Simulation summary

Task: estimate the HSE06 result for RhPt$_{2}$Cu (Pmmm) (in the CoPt$_{2}$Cu lattice).
Answer: calculated band gap 0.00 eV

Task: estimate the DD-RSH-CAM result for Sr$_{2}$LuPO$_{6}$ (Fm$\bar{3}$m) (relaxed from Fm-3m).
Answer: calculated band gap 8.33 eV

Q: What does HSE06 give for Zr$_{2}$Mo (Fmmm)?
A: The calculated band gap is 0.00 eV.

Task: estimate the HSE06 result for LiBiF6 (P312).
Answer: calculated band gap 5.30 eV

Q: What does LDA give for ZnAl$_{2}$Se$_{4}$ (I$\bar{4}$)?
A: The calculated band gap is 2.19 eV.
Experiment gives it a band gap of 3.52 eV (13 K, optical energy gap).

Task: estimate the HSE06 result for MgGeP$_{2}$ (I$\bar{4}$2d).
Answer: calculated band gap 2.12 eV
As measured, MgGeP2 (sphalerite, F-43m) has a band gap of 2.0 eV.

Q: What does HSE06 give for TiNbGeC (P$\bar{3}$m1)?
A: The calculated band gap is 0.00 eV.

Q: What does HSE06 give for MgCu$_{2}$SiS$_{2}$Se$_{2}$ (C2)?
A: The calculated band gap is 2.50 eV.